First-principles data

8H-ZnS, under 2 GPa; DFT (PBEsol); directional harmonic mean hole mass ⟨1/mh*⟩⁻¹ 0.393 m_0 [measured: ZnS (phase not stated) at ambient pressure: hole mass = 0.57 m_e (weighted average)]
SrZn5 (P6/mmm); WC; heat of formation -0.22 eV per atom
Cu3Au-type Pt₃In; DFT-LDA; compression modulus 245 GPa
In2Te3 (Imm2), +1% uniaxial strain along [001]; DFT (PBE); total energy per atom referenced to zero strain 0.199 meV atom⁻¹; uniaxial stress (tension positive) 0.168 GPa
rhombohedral Y₂InGaO₆ (R3, rhombohedral), under 8 GPa; LAK; mean atomic volume 12.6 Å³ per atom
trigonal MoVSeTe₃ (P3m1, trigonal); DFT (PBE); highest spin moment of any atom 1.274 μ_B
tetragonal CuCo₃ (P4/mmm, tetragonal); EAM (force field); compression modulus 158 GPa
cubic ordered Cd₀.₂₅Zn₀.₇₅Se (P4̄3m, cubic); MACE-MPA-0+D3(BJ) (machine-learned potential); compression modulus 59 GPa
orthorhombic WMoS₃O (Imm2, orthorhombic); DFT (PBEsol) (remark: doubtful: the cells may differ in a second way, such as a distortion that only some of them made, so their differences needn't come from the stated change); DOS near EF (about ±0.4 eV) 0.565 states/eV per atom; ΔE relative to the Amm2 configuration 50.33 meV atom⁻¹
tetragonal Rb₂ScAgCl₆ (P4/mmm, tetragonal), uniaxially strained by +3% along [110]; DFT (PBEsol) (remark: doubtful: the result may have an error that comes from the set-up or the analysis); me* 2.80 m_0
monoclinic IrPt₃Ni₄Si₈ (Pm, monoclinic), +1.6% strain along the [100] axis, no transverse cell relaxation; SevenNet-0 (machine-learned potential); total energy per atom referenced to zero strain 2.502 meV atom⁻¹; uniaxial stress (tension positive) 3.551 GPa
orthorhombic Ge (Cmcm, orthorhombic); HSEsol (remark: doubtful: the step to a band edge, which was taken from another method's bands, may not hold here); theoretical Eg 0.65 eV
Ba2ZrTiO6 (P4/mmm); DFT (PBEsol); theoretical Eg 1.83 eV [measured: Ba2ZrTiO6 (alloy, Pm-3m): band gap = 3.3 eV (diffuse reflectance)]
monoclinic MgMnSeTe (Pm, monoclinic), uniaxially strained by +1% along [001]; DFT (PBEsol); mean atomic volume 22.1 Å³ per atom
trigonal ordered Cd₀.₂₅Zn₀.₇₅Te (P3m1, trigonal), +1.2% (0001) biaxial strain; DFT-LDA; me* 0.07 m_0
orthorhombic Mg₂CrSeO₈ (Amm2, orthorhombic), in the unit cell of Mg₂CrWO₈; DFT (PBEsol) (remark: doubtful); directional harmonic mean hole mass ⟨1/mh*⟩⁻¹ 2.116 m_0
Ba2TiSnO6 (P4/mmm), +2.4% biaxial strain in the (001) plane, other dimensions held; optB88-vdW; theoretical Eg 1.80 eV
rhombohedral ordered In₀.₈Al₀.₂P (R3m, rhombohedral), +2% strain along the [0001] axis, no transverse cell relaxation; DFT (PBEsol); average nearest-neighbor distance 2.502 Å; shortest P–neighbor distance in the first coordination shell 2.385 Å; maximum first-shell P–neighbour separation r_max 2.588 Å
cubic PdSi (Pm3̄m, cubic), under 1.5 GPa; DFT (PBE) (remark: doubtful: it includes the strain energy of another functional's geometry); relative enthalpy ΔH vs. the Pnma polymorph 265.8 meV atom⁻¹
orthorhombic Ca₂Mn₂CuO₅ (Cmmm, orthorhombic); PBE+U; highest spin moment of any atom 4.380 μ_B
Ba3CaMn4F16 (Cm); r2SCAN meta-GGA; highest spin moment of any atom 4.620 μ_B
orthorhombic HfAlN (Pmn2₁, orthorhombic); PET-OMAD-S (machine-learned potential); min. optical phonon freq. at Γ (imag. as negative) 89.73 cm-1
PdNi3Si4 (Pm), +1.5% biaxial strain in the (001) plane, other dimensions held; DFT (PBEsol); DOS near EF (about ±0.2 eV) 0.266 states/eV per atom; total energy per atom referenced to zero strain 6.860 meV atom⁻¹; average in-plane stress (σxx + σyy)/2 (tensile > 0) 5.960 GPa
SnReS4, sheet; MS2 (remark: doubtful); DOS near EF (about ±0.2 eV) 0.148 states/eV per atom